Task: estimate the LDA result for a free-standing 2D crystal of rhombohedral CrCl<sub>3</sub> (1 ML).
Answer: ionization potential 6.53 eV

Task: estimate the PBE result for the (11-20) surface of Al2O3 (R-3) (4.8 Å film).
Answer: ionization potential 6.97 eV

Task: estimate the PBEsol result for the (11-20) surface of Tl3AsSe3 (R3m) (9.8 Å film).
Answer: ionization potential 4.66 eV

Task: estimate the HSE06@PBE result for the (100) surface of InAlN<sub>2</sub> (Pna2<sub>1</sub>) (8.6 Å thick film).
Answer: ionization potential 6.10 eV

Q: What does PBEsol give for the (100) surface of GaAlN2 (Pmn21) (7.9 Å film)?
A: The ionization potential is 5.79 eV.

Task: estimate the LDA result for the (11-20) surface of LiZnSb (P6<sub>3</sub>mc) (4.3 Å thick film).
Answer: ionization potential 4.48 eV

Q: What does PBE+D3(BJ) give for the (110) surface of Nowotny–Juza LiZnP (14.2 Å thick film)?
A: The ionization potential is 4.12 eV.

Q: What does PBEsol give for the (010) surface of Pb3HgSeTe3 (Amm2) (18.2 Å film)?
A: The ionization potential is 4.61 eV.

Q: What does PBEsol give for the (0001) surface of SnGe (R-3m) (film thickness: 7.2 Å, termination: H)?
A: The ionization potential is 4.66 eV.

Q: What does LDA give for the (010) surface of MgZn<sub>3</sub>O<sub>4</sub> (Cm) (4.9 Å thick film)?
A: The ionization potential is 6.10 eV.

Q: What does PBE0 give for the (100) surface of Sr<sub>2</sub>GaSbO<sub>6</sub> (I4/m) (11.0 Å thick film)?
A: The ionization potential is 7.41 eV.

Task: estimate the LDA result for the (111) surface of Cu2O (Pn-3m) (7.3 Å film).
Answer: ionization potential 5.22 eV
Experimentally, it has an ionisation energy of 5.54 eV (cuprite, simple cubic, (111) face, 300 K, photoemission with 6 eV laser light).

Q: What does PBE+D3(BJ) give for a sheet of HfSSe (C2/m) (2 layers)?
A: The ionization potential is 5.67 eV.

Q: What does PBE+D3(BJ) give for the (010) surface of CsGeBr<sub>2</sub>Cl (Cm) (8.0 Å thick film)?
A: The ionization potential is 5.89 eV.

Task: estimate the HSE06 result for the (010) surface of GaAl3PSb3 (Cm) (6.3 Å film) (remark: doubtful: the step to a band edge, which was taken from another method's bands, may not hold here).
Answer: ionization potential 5.37 eV

Task: estimate the PBEsol result for the (11-20) surface of GaAlP<sub>2</sub> (P3m1) (11.5 Å thick film).
Answer: ionization potential 5.58 eV

Q: What does PBE give for the (100) surface of InGaN<sub>2</sub> (Pmn2<sub>1</sub>) (10.2 Å thick film)?
A: The ionization potential is 5.45 eV.

Task: estimate the LAK result for a (110)-oriented film of GaN (thickness ≈ 8 Å, Al substituted for the outermost Ga).
Answer: ionization potential 5.60 eV

Q: What does revTPSS give for a (10-10)-oriented film of CdTe (thickness ≈ 12 Å, Se substituted for the outermost Te)?
A: The ionization potential is 5.53 eV.

Task: estimate the PBE0@PBE result for the (100) surface of KLiZnS<sub>2</sub> (I-4m2) (5.9 Å thick film).
Answer: ionization potential 5.63 eV

Q: What does SCAN give for the (110) surface of CsCl-type CsBr (9.0 Å thick film)?
A: The ionization potential is 5.43 eV.
Experiment gives CsBr (Pm-3m) an ionisation energy of 7.29 eV (photoelectric threshold).

Q: What does r2SCAN+D3(BJ) give for a free-standing 2D crystal of InGaSSe (P3m1) (4-layer) (remark: doubtful)?
A: The ionization potential is 6.32 eV.

Q: What does HSE06 give for the (11-20) surface of CdHgSSe (R3m) (4.3 Å thick film)?
A: The ionization potential is 6.25 eV.

Q: What does HSE06@PBE give for the (101) surface of defect stannite ZnIn<sub>2</sub>Se<sub>4</sub> (I-42m) (10.2 Å thick film)?
A: The ionization potential is 6.40 eV.